First-principles data

formula & space group & case & method & result & experimental value \\
\hline
vanadium aluminum carbide MAX phase & - & - & PBEsol & crystallographic density Dx 5.003 g/cm3; average nearest-neighbor distance ⟨dNN⟩ 2.177 angstrom; a-axis length 2.879 angstrom; unit-cell edge length c 13.03 angstrom; avg. NN distance at the V site (3 neighbors) 1.997 angstrom & density 4.81 g/cm³ (polycrystal), a = 2.914, c = 13.141 Å (polycrystal, powder X-ray diffraction) \\
L10 PtZn & - & - & PBEsol & crystallographic density Dx 15.46 g/cm3; average nearest-neighbor distance ⟨dNN⟩ 2.655 angstrom; a-axis length 2.834 angstrom; unit-cell edge length c 3.484 angstrom; avg. NN distance at the Pt site (12 neighbors) 2.715 angstrom & a = 2.864, c = 3.51 Å (diffraction) \\
PbFCl-type CaClF & - & - & PBEsol & crystallographic density Dx 3.144 g/cm3; average nearest-neighbor distance ⟨dNN⟩ 2.531 angstrom; a-axis length 3.845 angstrom; unit-cell edge length c 6.756 angstrom; avg. NN distance at the Ca site (4 neighbors) 2.333 angstrom & a = 3.89, c = 6.81 Å (rorisite) \\
rock-salt lanthanum monosulfide & - & - & PBEsol & crystallographic density Dx 5.803 g/cm3; average nearest-neighbor distance ⟨dNN⟩ 2.903 angstrom; a-axis length 5.806 angstrom; avg. NN distance at the La site (6 neighbors) 2.903 angstrom & density 5.75 g/cm³ (293 K), a = 5.857 Å (rocksalt, powder XRD) \\
AsGa2P & R-3m & - & PBEsol & crystallographic density Dx 5.805 g/cm3; average nearest-neighbor distance ⟨dNN⟩ 2.568 angstrom; a-axis length 3.637 angstrom; unit-cell edge length c 18.38 angstrom; avg. NN distance at the Ga site (6 neighbors) 2.601 angstrom & - \\
CdO6Sb2 & P-31m & - & PBEsol & crystallographic density Dx 6.455 g/cm3; average nearest-neighbor distance ⟨dNN⟩ 2.042 angstrom; a-axis length 5.279 angstrom; unit-cell edge length c 4.816 angstrom; avg. NN distance at the Cd site (6 neighbors) 2.335 angstrom & a = 5.24, c = 4.796 Å (powder XRD) \\
AlCHfN & P3m1 & - & r2SCAN & crystallographic density Dx 8.601 g/cm3; average nearest-neighbor distance ⟨dNN⟩ 2.128 angstrom; a-axis length 3.070 angstrom; unit-cell edge length c 5.475 angstrom; avg. NN distance at the Al site (6 neighbors) 2.194 angstrom & - \\
Al2BeRh3 & P-3m1 & - & PBEsol & crystallographic density Dx 8.369 g/cm3; average nearest-neighbor distance ⟨dNN⟩ 2.489 angstrom; a-axis length 4.108 angstrom; unit-cell edge length c 5.047 angstrom; avg. distance from Be to its 8 NNs 2.513 angstrom; avg. distance from Al to its 8 NNs 2.521 angstrom & - \\
fcc lanthanum & Fm-3m & - & PBEsol & crystallographic density Dx 6.772 g/cm3; average nearest-neighbor distance ⟨dNN⟩ 3.639 angstrom; a-axis length 5.146 angstrom; avg. NN distance at the La site (12 neighbors) 3.639 angstrom & density 6.19 g/cm³ (β (fcc, A1), phase stable above 310 C), a = 5.307 Å (β, fcc, 298 K) \\
B2 YZn & - & uniaxially strained by -3% along [001] & PBEsol & crystallographic density Dx 5.917 g/cm3; average nearest-neighbor distance ⟨dNN⟩ 3.042 angstrom; shortest Y–X distance (X in the first shell) 3.042 angstrom; distance from Y to its farthest first-shell neighbor 3.042 angstrom; ⟨ε⊥⟩ 1.107 % & - \\
cubic rubidium antimonide & Fm-3m & - & PBEsol & crystallographic density Dx 3.742 g/cm3; average nearest-neighbor distance ⟨dNN⟩ 3.791 angstrom; a-axis length 8.756 angstrom; avg. NN distance at the Rb site (8 neighbors) 3.791 angstrom & a = 8.84 Å (BiF3 type); Rb3Sb (cubic): density 3.64 g/cm³ (X-ray density) \\
Ta2MoN3 & P-6 & - & PBEsol & crystallographic density Dx 12.55 g/cm3; average nearest-neighbor distance ⟨dNN⟩ 2.060 angstrom; a-axis length 5.149 angstrom; unit-cell edge length c 2.881 angstrom; avg. NN distance at the Mo site (6 neighbors) 2.146 angstrom & - \\
C3Hf2Ta & P-3m1 & - & PBEsol & crystallographic density Dx 13.52 g/cm3; average nearest-neighbor distance ⟨dNN⟩ 2.260 angstrom; a-axis length 3.212 angstrom; unit-cell edge length c 7.887 angstrom; avg. NN distance at the Ta site (6 neighbors) 2.237 angstrom & - \\
BaPbW2O8 & I-4 & - & PBEsol & crystallographic density Dx 7.446 g/cm3; average nearest-neighbor distance ⟨dNN⟩ 1.939 angstrom; a-axis length 5.545 angstrom; unit-cell edge length c 12.19 angstrom; avg. distance from Pb to its 8 NNs 2.643 angstrom; avg. distance from Ba to its 8 NNs 2.695 angstrom & - \\
CsI4Na3 & Pm-3m & - & PBEsol & crystallographic density Dx 3.584 g/cm3; average nearest-neighbor distance ⟨dNN⟩ 3.451 angstrom; a-axis length 6.901 angstrom; avg. distance from Na to its 6 NNs 3.451 angstrom; avg. distance from Cs to its 6 NNs 3.451 angstrom & - \\
Ir3Ni & P-6m2 & - & PBEsol & crystallographic density Dx 19.76 g/cm3; average nearest-neighbor distance ⟨dNN⟩ 2.596 angstrom; a-axis length 2.696 angstrom; unit-cell edge length c 8.479 angstrom; avg. NN distance at the Ir site (12 neighbors) 2.675 angstrom & - \\
AlB2-type yttrium diboride & P6/mmm & - & PBEsol & crystallographic density Dx 5.173 g/cm3; average nearest-neighbor distance ⟨dNN⟩ 2.156 angstrom; a-axis length 3.275 angstrom; unit-cell edge length c 3.819 angstrom; avg. NN distance at the B site (3 neighbors) 1.891 angstrom & density 5.07 g/cm³ (AlB2 type, calculated from lattice constants, X-ray density), a = 3.304, c = 3.846 Å (AlB2 type) \\
B2 MgY & Pm-3m & - & PBEsol & crystallographic density Dx 3.542 g/cm3; average nearest-neighbor distance ⟨dNN⟩ 3.255 angstrom; a-axis length 3.758 angstrom; avg. NN distance at the Y site (8 neighbors) 3.255 angstrom & a = 3.796 Å (experiment quoted from Pearson's Handbook) \\
YScGaN3 & P3m1 & - & PBEsol & crystallographic density Dx 5.869 g/cm3; average nearest-neighbor distance ⟨dNN⟩ 2.237 angstrom; a-axis length 3.231 angstrom; unit-cell edge length c 7.686 angstrom; avg. NN distance at the Ga site (6 neighbors) 2.199 angstrom & - \\
AlCuMoW & F-43m & - & PBEsol & crystallographic density Dx 10.68 g/cm3; average nearest-neighbor distance ⟨dNN⟩ 2.655 angstrom; a-axis length 6.130 angstrom; avg. NN distance at the Cu site (8 neighbors) 2.655 angstrom & - \\
Ag2AlInTe4 & I-4 & - & PBEsol & crystallographic density Dx 5.732 g/cm3; average nearest-neighbor distance ⟨dNN⟩ 2.686 angstrom; a-axis length 6.357 angstrom; unit-cell edge length c 12.45 angstrom; avg. distance from In to its 4 NNs 2.807 angstrom; avg. distance from Al to its 4 NNs 2.638 angstrom & - \\
Ag3Ir & Pm-3m & - & PBEsol & crystallographic density Dx 13.52 g/cm3; average nearest-neighbor distance ⟨dNN⟩ 2.819 angstrom; a-axis length 3.987 angstrom; avg. distance from Ir to its 12 NNs 2.819 angstrom; avg. distance from Ag to its 12 NNs 2.819 angstrom & - \\
D022 tantalum trialuminide & - & - & PBEsol & crystallographic density Dx 6.978 g/cm3; average nearest-neighbor distance ⟨dNN⟩ 2.708 angstrom; a-axis length 3.829 angstrom; unit-cell edge length c 8.500 angstrom; avg. NN distance at the Ta site (12 neighbors) 2.810 angstrom & density 7.02 g/cm³ (given as specific gravity), a = 3.842, c = 8.553 Å (D022) \\
hcp technetium & - & - & PBEsol & crystallographic density Dx 11.64 g/cm3; average nearest-neighbor distance ⟨dNN⟩ 2.685 angstrom; a-axis length 2.722 angstrom; unit-cell edge length c 4.355 angstrom; avg. NN distance at the Tc site (12 neighbors) 2.704 angstrom & density 11.5 g/cm³ (at STP), a = 2.735, c = 4.388 Å (hcp, 99Tc isotope) \\